orthorhombic Cu2FeSnS4 (space group Fmm2, No. 42), +1.5% uniaxial strain along [100], other dimensions held by PBE0 -> calculated band gap 1.88 eV; vs measured: unstrained Cu2FeSnS4 (tetragonal stannite, I-42m): band gap 1.39 eV (powder, UV-Vis-NIR absorption)
HfRuP (space group P-62m) by DFT-PBE -> calculated band gap 0.00 eV; vs measured: band gap 0 eV (hexagonal Fe2P type, a metal, no gap)
trigonal NbSnS3Se (space group P3m1, No. 156) by PW91 -> calculated band gap 0.00 eV
Pb4Hg4S7Se (space group Cm), on the lattice of Pb4Cd4S7Se by HSE06@PBE -> calculated band gap 1.61 eV
monoclinic HfNb7N8 (space group P2/m, No. 10) by WC -> calculated band gap 0.00 eV
AuC6 (space group P6/mmm), at 3 GPa by r²SCAN+SOC -> calculated band gap 0.00 eV
CdMg2ZnS3Se (space group Cm) by DFT-PBEsol -> calculated band gap 1.98 eV
rhombohedral Cu6Hg3As4S12 (space group R3, No. 146), +1.5% uniaxial strain along [0001] by DFT-PBEsol -> calculated band gap 0.32 eV
Sr2PdWO6 (space group Fm-3m) by DFT-r2SCAN -> calculated band gap 0.00 eV
wurtzite CdS (space group P63mc), +2% biaxial strain in the (0001) plane, other dimensions held by HSE06@PBE -> calculated band gap 2.02 eV; vs measured: unstrained CdS (P63mc): band gap 2.58 eV (at 1.3 K)
Ga4As3P (space group Cm) by GW (G0W0@PBE) -> calculated band gap 1.49 eV; vs measured: Ga4As3P (alloy, F-43m): band gap 1.72 eV (film, photoluminescence)
orthorhombic ZrSi2O6 (space group C222, No. 21), at 12 GPa by PBE+rVV10L -> calculated band gap 4.19 eV
monoclinic ScAlSi2O7 (space group C2, No. 5), +1.5% biaxial strain in the (100) plane by DFT-PBEsol -> calculated band gap 4.53 eV
PbAl2S4 (space group Cccm) by DFT-r2SCAN -> calculated band gap 3.10 eV
rhombohedral Li2TaNbO6 (space group R-3, No. 148) by HSE06@PBE -> calculated band gap 4.82 eV
orthorhombic ZnGeN2 (space group Pna21, No. 33), +1% biaxial strain in the (001) plane by PBE0@PBE -> calculated band gap 3.55 eV; vs measured: unstrained ZnGeN2 (beta-NaFeO2-type orthorhombic, Pna21): band gap 3.4 eV (powder, UV-vis diffuse reflectance)
tetragonal BaTiO3 (space group P4mm, No. 99) by DFT-HSE06 -> calculated band gap 3.33 eV; vs measured: band gap 3.3 eV (perovskite, approximate)
cubic Li2CdGe (space group Fm-3m, No. 225) by DFT-r2SCAN -> calculated band gap 0.00 eV
In4TeSe2S (space group Fmm2), -4.5% biaxial strain in the (001) plane by DFT-PBE -> calculated band gap 0.00 eV
orthorhombic SbB7N8 (space group Imm2, No. 44), on the lattice of AlB7N8 by GFN1-xTB (tight binding) -> calculated band gap 0.00 eV
tetragonal Sr2HfZrO6 (space group P4/mmm, No. 123), on the lattice of Sr2HfTiO6 by r²SCAN+rVV10 -> calculated band gap 4.18 eV
tetragonal SrBaTi2O6 (space group P4/mmm, No. 123), -2% biaxial strain in the (001) plane by PBE0 -> calculated band gap 4.05 eV; vs measured: Ba0.5Sr0.5TiO3 (alloy, Pm-3m): optical gap 3.05 eV (film, spin-coated at 5500 rpm on Si(100), annealed 850 C, reflectance Tauc plot)
TiSnSSe3, sheet by r²SCAN+SOC -> calculated band gap 0.00 eV
tetragonal MgSnO3 (space group P4mm, No. 99) by HSE06@PBE -> calculated band gap 2.75 eV; vs measured: MgSnO3 (phase not stated): optical gap 3.38 eV (film, direct allowed, spray-deposited from 1:1 Mg:Sn solution, annealed at 500 C, Tauc plot)